Computed values

At the GGA-PBEsol level, orthorhombic CaZnVO4 (space group No. 74) shows a density of states within about 0.4 eV of the Fermi level of 0.325 states/eV per atom, a spin polarisation near the Fermi level of 74.71 %, a shear modulus (Hill average) of 41.74 GPa, a Young's modulus (Hill average) of 109.3 GPa, a highest zone-centre vibration of the computed cell of 671.5 cm⁻¹ and a largest spin moment on one atom of 0.718 μB.
At the GGA-PBEsol level, tetragonal CsRbTe (space group No. 131) shows a bulk modulus of 12 GPa.
At the GGA-PBEsol level, Zn3In2O6 (space group R3m) shows a formation energy of -1.47 eV/atom.
According to HSE, hexagonal ordered LaNiGe0.5Si0.5 (space group No. 187) has a computed band gap of 0.00 eV.
At the r2SCAN+rVV10 level, HfSn2S2Se4 (space group P3m1) shows a mean electron effective mass of 0.46 m_e.
At the OFR2 level, tetragonal TaIrRhZn (space group No. 119) (uniaxial [001] strain of -0.75%) shows a density of states within about 0.2 eV of the Fermi level of 0.283 states/eV per atom, a mean Fermi velocity of 7.131 10⁵ m/s, an energy relative to the unstrained cell of 0.348 meV/atom and a uniaxial stress, positive in tension of -1.321 GPa.
At the MS-PBEl level, trigonal ordered ZnS0.25Se0.75 (space group No. 156) (remark: doubtful: it includes the strain energy of another functional's geometry) shows a formation energy of -0.66 eV/atom.
According to GGA-PBEsol, rhombohedral ordered In0.75Al0.25P (space group No. 160) has a formation energy of -0.28 eV/atom.
According to HSE, tetragonal Nb2WZn (space group No. 123) (remark: without LO-TO splitting) has a highest zone-center phonon frequency of 233 cm-1.
At the r²SCAN level, tetragonal LaPdMnGe2 (space group No. 119) (under biaxial strain of +2% in the (110) plane, other dimensions fixed) (remark: without LO-TO splitting) shows a highest zone-center phonon frequency of 211 cm-1.
According to HSE, rhombohedral Na2TaBiO6 (space group No. 146) (2 GPa) has a computed smallest direct gap of 3.205 eV.
Measurements on BaMn2Bi2 (ThCr2Si2-type, I4/mmm) at ambient pressure find an ordered moment of 3.83 μB (single crystal, for Mn, 4 K, single-crystal neutron diffraction). According to HISS, tetragonal BaMn2Bi2 (space group No. 139) (0.5 GPa) has a computed smallest direct gap of 1.018 eV and a largest spin moment on one atom of 4.684 μB.
At the GGA-PBEsol level, hexagonal TaIrGe (space group No. 189) shows a volume of 15.3 Å³/atom.
According to HSE, orthorhombic Cu3TaS2Te2 (space group No. 35) (6 GPa) has a computed smallest direct gap of 2.107 eV.
At the HISS level, orthorhombic LaZnAl2Si (space group No. 42) shows a computed band gap of 0.00 eV.
At the GGA-PBEsol level, tetragonal CaZrPt2 (space group No. 123) (remark: without LO-TO splitting) shows a highest zone-center phonon frequency of 227 cm-1.